Simulation summary

We ran PBEsol on ZrBaN$_2$ (P4/nmm) and found that its calculated smallest direct band-gap energy E$_g$,dir is 0.94 eV and its bandgap calculated with spin–orbit coupling (SOC) is 0.89 eV. In experiments on ZrBaN2 (P4/nmm), the smallest direct gap is 1.99 eV (298 K, diffuse reflectance) and the band gap is 1.97 eV (polycrystal, optical absorption edge). We ran r2SCAN on WLi$_9$N$_5$ (I-4) and found that its ΔE$_f$ is -0.77 eV atom⁻¹. When Nb$_2$SiSe$_4$Cl$_3$ (R3) is calculated with optB86b-vdW, the density is 4.18 g cm⁻³, the energy relative to the most stable decomposition products is 50 meV/atom and the Fermi-level density of states is 0.27 per eV per atom. When BeMgLiSi$_2$B$_{11}$ (Cmc2$_1$) is calculated with r2SCAN, the K$_0$ is 156 GPa. When BeZnMg$_3$Te$_5$ (P2$_1$) (carriers: holes) is calculated with HSE06 with spin-orbit coupling where it matters, at 300 K, the m*$_{DOS}$,h (HSE06) is 0.80 m0. When AgNbO3 (Pbcm) is calculated with r2SCAN (remark: with most of the surface rearranged), the elongation of the Wulff polyhedron is 1.03, the flatness of the equilibrium crystal habit is 1.24, the surface area fraction of the dominant form on the equilibrium crystal shape is 30 %, the average surface energy of the equilibrium crystal shape is 0.80 J/m² and the formation energy E$_f$ of 5 nm NPs is -1.999 eV atom⁻¹. We ran r2SCAN on the (011) Ga$_2$La$_4$O$_9$ surface (P2$_1$/c) and found that its surface energy per unit area is 0.98 J/m². We ran r2SCAN on the (10-10) Pt$_3$Pa surface (P6$_3$/mmc) and found that its surface energy per unit area is 1.61 J/m². We ran r2SCAN on TlGaO3 (P63/mmc) (remark: no self-trapped carrier was found) and found that its E$_{ST}$ (electron) is 0.00 eV. We ran r2SCAN on Ag3Ir3O11 (Pn-3) and found that its density is 8.90 g cm⁻³, its energy relative to the most stable decomposition products is 165 meV/atom, its crystal binding energy relative to isolated atoms is 4.02 eV atom⁻¹ and its Fermi-level density of states is 0.42 per eV per atom. When NbAlN$_2$ (P6$_3$mc) is calculated with r2SCAN, the ΔE$_f$ is -1.24 eV atom⁻¹. We ran r²SCANh on Al$_7$Zn$_7$CuGeP$_8$S$_8$ (Cm) and found that its net magnetic moment μ is 0.00 μB per atom.